First-principles data

Calculations on SrCu₂O₃ [Cmmm] with r²SCAN+D3(BJ) yield an electronic DOS in a window of about ±0.2 eV centered on the Fermi energy of 0.302 states/eV per atom.
With DFT (r2SCAN), we obtain for Ba₂ZrHfO₆ [Fm-3m] a volume of 14.7 Å3/atom.
When TiO2 (I41/amd) is measured, the band gap is 3.14 eV (anatase, powder, single-beam photoacoustic spectroscopy). With B3LYP, we obtain for anatase titanium dioxide [I4₁/amd] a theoretical band gap of 3.80 eV.
With DFT (PBEsol), we obtain for Ba₂ZrSnO₆ [P4/mmm] (-3% uniaxial strain along [001], other dimensions held) (remark: doubtful) a hole conductivity effective mass (directional harmonic mean) of 1.065 m_e and an elastic strain energy of 14.22 meV/atom.
Experiment gives Sn (Fd-3m) a volume of 34.19 Å³/atom (diffraction). Calculations on α-tin with PET-OMat-S (machine-learned potential) yield a volume of 36.8 Å3/atom.
Calculations on Fe₂PtCo [Pmmm] with EAM (force field) yield a volume of 11.9 Å3/atom.
With GFN1-xTB (tight binding), we obtain for GeSi₅ [Pmma] (-0.8% uniaxial strain along [010]) a volume of 22.3 Å3/atom.
With MACE-MPA-0 (machine-learned potential), we obtain for K₄AlTaCl₁₂ [R-3m] (remark: doubtful: it relaxed to a cell whose proportions differ from the given one's by over 8%) an enthalpy of formation of -1.81 eV per atom.
With DFT (PBEsol), we obtain for W₂Ni [Fm-3m] an enthalpy of formation of 0.80 eV per atom.
Experiment gives unstrained ScAl3C3 (P63/mmc) a = 3.355, c = 16.776 Å. With DFT (r2SCAN), we obtain for ScAl₃C₃ [P6₃/mmc] (+0.75% biaxial strain in the (0001) plane) a length of lattice vector a of 3.371 Å, a unit cell dimension c of 16.67 Å, a density of 3.278 g/cm3, a nearest-neighbor distance averaged over all atoms of 2.068 Å, a minimum first-shell distance around C of 1.946 Å and a longest C–neighbour distance in the first coordination sphere of 2.070 Å.
Calculations on ordered Ge₀.₂Si₀.₈C [I-4] with GFN1-xTB (tight binding) (remark: without LO-TO splitting) yield a highest phonon wavenumber at q = 0 (without LO–TO splitting) of 738 cm-1.
Calculations on Lu₂Mn₃Si₆ [Cmmm] with DFT (PBE) yield a length of lattice vector a of 9.393 Å, a b of 10.51 Å and a unit cell dimension c of 3.574 Å.
When unstrained NiF2 (tetragonal, P42/mnm) is measured, the ordered moment is 2 μB (for Ni, 23 K). With DFT (r2SCAN), we obtain for rutile nickel(II) fluoride [P4₂/mnm] (+1.6% biaxial strain in the (001) plane, other dimensions held) a largest single-site spin moment (m_max) of 1.713 μB, an elastic strain energy of 4.548 meV/atom and an avg. in-plane stress (+ = tension) of 3.964 GPa.
With DFT (PBEsol), we obtain for TaTi₃Si₃Ge [Pmm2] (-2.4% biaxial strain in the (001) plane) a longest Si–neighbour distance in the first coordination sphere of 2.948 Å and an ε_⊥ (normal to the (001) plane) of 2.577 %.
Calculations on Sr₂ZrRuO₆ [C2/m] with MACE-MPA-0 (machine-learned potential) yield a bulk modulus B_0 of 154 GPa.
Calculations on BaSrHf2O6 [P4/mmm] with RPBE yield a conduction-band effective mass of 0.49 m_e.
Calculations on HfRhGe [P-62m] with DFT (LDA) yield an electronic DOS in a window of about ±0.2 eV centered on the Fermi energy of 0.661 states/eV per atom.
Calculations on LaHfNO₂ [I2₁2₁2₁] with DFT (PBEsol) yield a hole conductivity effective mass (directional harmonic mean) of 1.111 m_e.
Calculations on Ti₅C₂N₃ [R-3m] (+2% biaxial strain in the (0001) plane, other dimensions held) with DFT (PBEsol) yield an electronic DOS in a window of about ±0.2 eV centered on the Fermi energy of 0.303 states/eV per atom, an elastic strain energy of 15.71 meV/atom and an avg. in-plane stress (+ = tension) of 12.92 GPa.
With PBE+U, we obtain for NaMn₂F₆ [P321] a total magnetic moment per atom of 1.00 μB per atom.
Calculations on HfPtS₄ [P2/m] with LDA (VWN) yield a conduction-band effective mass of 0.43 m_e.
Calculations on ordered Si₀.₅Ge₀.₅ [Pm] (-1% biaxial strain in the (001) plane) with DFT (PBE) yield a longest Si–neighbour distance in the first coordination sphere of 2.465 Å and an ε_⊥ (normal to the (001) plane) of 0.335 %.
With GFN1-xTB (tight binding), we obtain for B₂NP [R3m] (-2% biaxial strain in the (0001) plane) a volume of 8.7 Å3/atom.
With DFT (PBE), we obtain for PtPd₂ [I4/mmm] (-1% uniaxial strain along [100]) a unit cell dimension c of 11.95 Å, a density of 14.73 g/cm3, a nearest-neighbor distance averaged over all atoms of 2.760 Å, a minimum first-shell distance around Pt of 2.760 Å, a longest Pt–neighbour distance in the first coordination sphere of 2.796 Å and a strain averaged over the two transverse directions of 0.373 %.